r2SCAN predicts that Hf3Fe4Al (P4/mmm) has a cell volume per atom of 15.0 Å^3/atom.
r2SCAN+rVV10 gives Br$_{6}$CsNaPa (P-31c) a cell volume per atom of 41.5 Å^3/atom.
r2SCAN gives Ga$_{4}$MgS$_{7}$ (Pmn2$_{1}$) a cell volume per atom of 23.8 Å^3/atom.
r2SCAN predicts that B$_{4}$CeNi (I4/mmm) has a cell volume per atom of 10.3 Å^3/atom.
r2SCAN+U+rVV10 predicts that Ca$_{2}$Cl$_{8}$KMn (P2/m) has a cell volume per atom of 26.9 Å^3/atom.
r2SCAN+rVV10 predicts that CaCs$_{2}$MgSb$_{2}$ (P-4m2) has a cell volume per atom of 39.0 Å^3/atom.
r2SCAN gives NiPt$_{14}$V (P4/mmm) a cell volume per atom of 14.9 Å^3/atom.
When C8H7CuO2S (Pc) is measured, the volume is 10.53 Å³/atom (293 K, diffraction). r2SCAN+rVV10 gives C8H7CuO2S (Pc) a cell volume per atom of 9.9 Å^3/atom.